At the GGA-PBE level, Hf1 O6 Zr2 [C2, no. 5] (-2.4% uniaxial strain along [100]) (remark: doubtful) shows a hole effective mass (harmonic mean over directions) of 2.449 m₀.
According to r²SCAN, ordered Sn$_{0.625}$Ge$_{0.375}$ [Cm, no. 8] (Cm order with 50% unlike pairs) has an enthalpy of formation of 0.08 eV atom⁻¹.
According to r²SCAN, Bi3 S2 Sb3 Se4 [P3m1, no. 156] has an electronic density of states near the Fermi level (within about 0.4 eV) of 0.129 states/eV per atom.
At the GGA-PBEsol level, nitratine (NaNO$_3$) (remark: without LO-TO splitting) shows a highest-frequency Γ mode without LO–TO splitting of 1412 cm^-1. Experiment gives NaNO3 (R-3c) a highest zone-centre phonon of 1384 cm⁻¹ (powder, film, micro-Raman).
At the optB88-vdW level, Ge2 Sc2 Te5 [P$\bar{3}$m1, no. 164] (P-3m1 order with 29% unlike pairs) shows a theoretical energy gap of 0.65 eV.
At the PW91 level, a 2D slab of ordered Hf$_{0.5}$Zr$_{0.5}$S$_2$ (+1.5% biaxial strain in its plane) shows a theoretical minimum direct energy gap of 1.360 eV.
According to r²SCAN, cubic perovskite BaTiO$_3$ (started as Pm-3m) (remark: doubtful: it includes the strain energy of another functional's geometry) has an enthalpy of formation of -3.36 eV atom⁻¹. Experiment gives BaTiO3 (P4mm) a formation enthalpy of -1660 kJ/mol (298 K, Barin's thermochemical tables).
At the GGA-PBE level, ordered WGe$_{0.6}$Si$_{1.4}$ [Fmm2, no. 42] (+1% uniaxial strain along [100]) shows a theoretical energy gap of 0.00 eV.
According to r2SCAN+rVV10, Bi2 Ga2 In1 P1 [I$\bar{4}$m2, no. 119] (-3% biaxial strain in the (001) plane) has a theoretical energy gap of 0.00 eV.
At the PET-OMat-S (machine-learned potential) level, Cu1 Ga1 S2 [R3m, no. 160] shows an enthalpy of formation of -0.41 eV atom⁻¹.
At the rev-vdW-DF2 level, Ge4 S1 Se2 Te1 [Pm, no. 6] (-0.5% uniaxial strain along [010]) shows a lattice parameter a of 4.473 Å, a b of 3.900 Å, a cell parameter along the c axis of 11.07 Å, a mass per unit volume of 5.229 g cm⁻³, a mean NN distance of 2.559 Å and a shortest Se–X distance (X in the first shell) of 2.579 Å.
At the r²SCAN level, Au2 O4 Pt1 Sn1 [P$\bar{3}$m1, no. 164] shows a theoretical energy gap of 0.00 eV.